DFT-PBE run on Tl5Ca6F2 [I4/mmm] finished: formation energy = -1.22 eV/atom
DFT-r2SCAN run on In2Zr [Cmmm] finished: formation energy = -0.40 eV/atom; vs experiment: In2Zr (I41/amd): formation enthalpy = -114.6 kJ/mol, or -0.3959 eV/atom (298 K, drop solution calorimetry in liquid aluminium)